DFT results

trigonal S3 Se1 V1 W1 [P3m1] was studied in HSE06, where its maximum spin magnetic moment on a single atom equals 1.013 μB. SnSi3C2Ge2 [Pm] was studied in r2SCAN+rVV10, where its calculated bandgap energy equals 0.0 eV. Within PBEsol, neutral antisite tellurium on the cadmium sublattice in zinc-blende cadmium(II) telluride [F-43m] (32 atoms/cell) is found to have an average outward movement of the atoms coordinating the defect site of 0.170 Å and a largest displacement magnitude among host-lattice atoms of 0.289 Å. A neutral native carbon interstitial in Ti2InC MAX phase (32 atoms per supercell, pure elements as reference) was studied in r²SCAN (remark: doubtful: it includes the strain energy of another functional's geometry), where its defect formation energy equals 2.9 eV. The (1 1 0) surface plane of nantokite (copper monochloride) (5.6 Å slab) was studied in HSE06, where its IP equals 6.5 eV. Within PBEsol, the (111) surface of NiSi2 [Fm-3m] (9.3 Å film) is found to have a surface energy of 1.2 J/m². Within PBEsol, Ba3HfZr2O9 [P2/m] is found to have an a-axis length of 5.910 Å, a cell length b of 4.178 Å and a unit-cell parameter c of 9.344 Å. As measured, bulk In (I4/mmm) has a band gap of 0 eV (a metal, no gap). Within PBEsol, the (0 0 1) surface plane of cubic indium metal (In) [I-43d] (7.3 Å slab) is found to have a calculated bandgap energy of 0.0 eV. Within PBE+D3(BJ), the (11-20) surface plane of rhombohedral As1 Ga1 In1 N1 [R3m] (7.4 Å slab) is found to have a conduction band minimum below the vacuum level of 4.4 eV. tetragonal C2 Nb1 Si1 Ta2 [I4mm] was studied in PET-OMat-S (machine-learned potential), where its atomic volume equals 14 Å³/atom. rhombohedral Ga1 S1 Te1 Tl1 [R3m] was studied in PBEsol+D3(BJ)-ATM, where its formation energy from the elements equals -0.2 eV/atom. When MgTe2 (Pa-3) is measured, the volume is 28.89 Å³/atom (diffraction). Within PBEsol, pyrite-type magnesium ditelluride is found to have an atomic volume of 28 Å³/atom.